Formula	Symmetry	System	Functional	Remark	Magnetic moment [Bohr magnetons per atom]	lab value
tetragonal Y<sub>2</sub>NiO<sub>4</sub>	I4/mmm	-	r²SCAN+rVV10	-	0.28	-
Ca3CrN3	P63/m	at 5 GPa	DFT-r2SCAN	-	0.14	-
orthorhombic potassium tetrafluorocobaltate(II) (K<sub>2</sub>CoF<sub>4</sub>)	Fmmm	-	DFT-PBE	-	0.00	-
tetragonal NiCo<sub>2</sub>Fe	P4/mmm	in the FePt<sub>2</sub>Ni lattice	DFT (LDA)	-	1.69	-
1T-chromium diselenide	-	-	rev-vdW-DF2	-	0.73	-
orthorhombic ordered Ba<sub>0.5</sub>Sr<sub>0.5</sub>RuO<sub>3</sub>	Imm2	-	DFT-PBE	-	0.38	-
monoclinic NbMnO<sub>2</sub>S<sub>2</sub>	Pm	at 8 gigapascals	rSCAN	-	0.59	-
rhombohedral lanthanum iron oxide (LaFeO<sub>3</sub>)	R-3c	-	DFT-PBEsol	-	0.57	LaFeO3 (orthorhombic perovskite, Pnma): saturation moment per atom = 0.0088 μB (single crystal, in a saturating field, weak ferromagnetic moment of canted antiferromagnet)
rhombohedral Ti<sub>2</sub>ZnNiO<sub>6</sub>	R3	-3% [1-100] uniaxial strain	WC	-	0.20	-
WVZr<sub>2</sub>S<sub>8</sub>	-	free-standing 2D crystal	DFT (LDA)	not the ground state; doubtful	0.10	-
hexagonal VSSe	P-6m2	+2% (0001) biaxial strain, out-of-plane dimension fixed	r²SCAN+rVV10	-	0.33	-
rhombohedral Al<sub>2</sub>Pt<sub>4</sub>RuMn	R-3m	-	DFT-PBE	doubtful	0.44	-
monoclinic FeLiS<sub>2</sub>O<sub>8</sub>	C2/m	-0.75% isotropic strain within the (100) plane	DFT-PBEsol	-	0.42	-
rhombohedral Ni<sub>6</sub>CoMn	R-3m	at 16 gigapascals	DFT (LDA)	-	0.83	-
awaruite (FeNi<sub>3</sub>)	-	-	DFT (LDA)	-	1.16	saturation moment per atom = 1.22 μB (single crystal, 300 K, atomically ordered, volume magnetization)
trigonal Ge<sub>2</sub>V<sub>2</sub>O<sub>5</sub>	P-3m1	-	vdW-DF	-	0.27	-
monoclinic V<sub>3</sub>AlKO<sub>8</sub>	Cm	-	PBE+U	-	0.23	-
trigonal manganese germanium nitride (MnGeN<sub>2</sub>)	P3m1	-1% isotropic strain within the (0001) plane	DFT-PBE	not the ground state; doubtful	0.57	-
rhombohedral SnMnSe<sub>3</sub>	R3	collinear AFM, moments changing sign from one (0001) plane to the next	DFT-PBE	-	0.22	-
orthorhombic InNiRbF<sub>6</sub>	Imma	-	DFT-r2SCAN	-	0.00	-
PdCoPt3Ni3	P-4m2	-	DFT-PBEsol	-	0.69	-
orthorhombic PdCo<sub>2</sub>Fe	Pmmm	-	DFT-PBE	-	1.58	-
orthorhombic MnFe<sub>2</sub>As<sub>2</sub>O<sub>10</sub>	Fddd	-	DFT-r2SCAN	-	0.87	-
cubic mercury thiochromite (HgCr<sub>2</sub>S<sub>4</sub>)	Fd-3m	+1% [001] uniaxial strain	DFT-PBE	-	0.86	unstrained HgCr2S4 (Fd-3m): saturation moment per atom = 0.8571 μB (2 K, SQUID magnetometry)